{"compound": "rhombohedral BiAlO3", "space_group": "R3c, #161", "method": "MACE-MPA-0 (machine-learned potential)", "stiffness matrix element C44 [GPa]": 43.90, "Poisson's ratio (Hill)": 0.291, "longitudinal acoustic velocity (polycrystalline average) [km/s]": 4.899, "speed of sound (shear waves, polycrystal) [km/s]": 2.657, "Debye temperature from elastic constants [K]": 389.8}
{"compound": "Sr2CoGe", "space_group": "R3m, #160", "method": "DFT-PBEsol", "formation energy from the elements [eV per atom]": -0.27}
{"compound": "lithium metaplumbate", "space_group": "Cmc21, #36", "system": "at the lattice parameters of Li2GeO3", "method": "PBEsol+D3(BJ)", "calculated E_g^dir [eV]": 0.977}
{"compound": "NaMgBiI6", "space_group": "P312", "method": "DFT-PBEsol", "formation energy from the elements [eV per atom]": -1.02}
{"compound": "HgMoO4", "space_group": "P2/c", "method": "PET-OMat-S (machine-learned potential)", "V/N [Å^3/atom]": 13.6, "measured": "HgMoO4 (C2/c): volume 13.58 Å³/atom (diffraction)"}
{"compound": "Zr7Te", "space_group": "Fm-3m, #225", "method": "MS2", "N(E) within ~0.2 eV of E_F [states/eV per atom]": 1.135}
{"compound": "Y5AgIn4", "space_group": "P4/mmm, #123", "method": "BLYP", "N(E) within ~0.2 eV of E_F [states/eV per atom]": 0.733}
{"compound": "WTi2Si2C5", "space_group": "R3m, #160", "method": "SG4", "N(E) within ~0.2 eV of E_F [states/eV per atom]": 0.335}
{"compound": "cadmium tin arsenide", "space_group": "Ama2, #40", "method": "DFT (r2SCAN)", "unit-cell edge length a [Å]": 8.689, "b [Å]": 8.667, "lattice constant c [Å]": 12.13, "ρ_calc [g/cm^3]": 5.541, "average nearest-neighbour interatomic distance [Å]": 2.608, "shortest Sn–neighbor distance in the first coordination shell [Å]": 2.543, "measured": "CdSnAs2 (chalcopyrite, I-42d): density 5.72 g/cm³"}
{"compound": "Pt4CoNiCu8", "space_group": "P2/m, #10", "method": "DFT (r2SCAN)", "magnetization M [μB per atom]": 0.16}
{"compound": "RbCuSe", "space_group": "P63/mmc, #194", "method": "HSE12", "calculated E_g^dir [eV]": 1.628, "median energy of optical excitations [eV]": 6.005}
{"compound": "VSn4", "space_group": "I-42m", "method": "DFT-PBEsol", "formation energy from the elements [eV per atom]": -0.01}
{"compound": "AgCuAl2S4", "space_group": "I-42m, #121", "system": "under 20 GPa", "method": "hybrid DFT (HSE06)", "V/N [Å^3/atom]": 16.7}
{"compound": "Ni7Sb", "space_group": "P-6m2", "method": "DFT-PBEsol", "ρ_calc [g/cm^3]": 9.679, "average nearest-neighbour interatomic distance [Å]": 2.477, "unit-cell edge length a [Å]": 5.062, "lattice constant c [Å]": 4.117, "mean Sb-site bond distance (CN = 12) [Å]": 2.547}
{"compound": "Au5Al", "space_group": "P4/mmm, #123", "system": "+1.6% biaxial strain parallel to (001)", "method": "optB88-vdW", "V/N [Å^3/atom]": 17.9}
{"compound": "Ti2Ir2Co2ZnGa", "space_group": "P-4m2, #115", "method": "rVV10", "V/N [Å^3/atom]": 13.9}